First-principles data

We ran PBE on Al3Ga2N6Sc (Cm) and found that its average electron effective mass is 0.27 m_0.
When LiNaTa2O6 (P4/mmm) is calculated with PBE (remark: doubtful), the average electron effective mass is 0.41 m_0.
When K2NiF4-type barium orthoplumbate is calculated with PBE, the cell volume per atom is 18.3 Å³ per atom. Measurements on it find a volume of 17.44 Å³/atom (diffraction).
When O8Ti3V (Cm) is calculated with PBE, the lattice parameter along the a axis is 12.28 angstrom, the b-axis length is 3.762 angstrom, the unit-cell parameter c is 6.590 angstrom, the mass per unit volume is 3.680 g/cm^3, the mean NN distance is 1.846 angstrom and the ∠(a, c) of the conventional cell is 107.1 °.
We ran MACE-MPA-0+D3(BJ) (machine-learned potential) on LuNbO8Si2 (I-4m2) (remark: without LO-TO splitting) and found that its top zone-centre optical mode is 1020 cm⁻¹.
We ran PBEsol on Ga2NP (P3m1) (-1.5% biaxial strain in (0001), no Poisson relaxation) and found that its mean NN distance is 2.048 angstrom, its shortest bond length from N to its first coordination sphere is 1.946 angstrom and its maximum distance from N to its first-shell neighbors is 2.064 angstrom.
When Mo3Si (Pm-3n) (on the lattice of Cr3Si) is calculated with PBE (remark: doubtful), the density of states within about 0.2 eV of the Fermi energy is 0.403 states/eV per atom.
When AlKTe2 (P3m1) is calculated with SevenNet-0 (machine-learned potential), the elastic stiffness coefficient c44 is 1.12 GPa and the ν_VRH is 0.396.
We ran PBE on Cs2Mg5SnV2 (I4/mmm) and found that its lattice parameter along the a axis is 4.673 angstrom and its unit-cell parameter c is 30.76 angstrom.
When SSe5Sn2Ti (P3m1) (uniaxially strained by +3% along [11-20]) is calculated with PBE+D3(BJ), the strain-induced change in total energy is 5.315 meV atom⁻¹ and the uniaxial stress (+ tensile, − compressive) is 2.605 GPa.
When I2KNa (R-3m) (+3% equibiaxial strain in (0001)) is calculated with PBEsol, the lowest optical phonon frequency at Γ (imaginary shown as negative) is 50.42 cm⁻¹.
When Hf4N7NbZr2 (C2/m) (uniaxially strained by +3% along [001]) is calculated with PBE, the theoretical bandgap energy is 0.00 eV.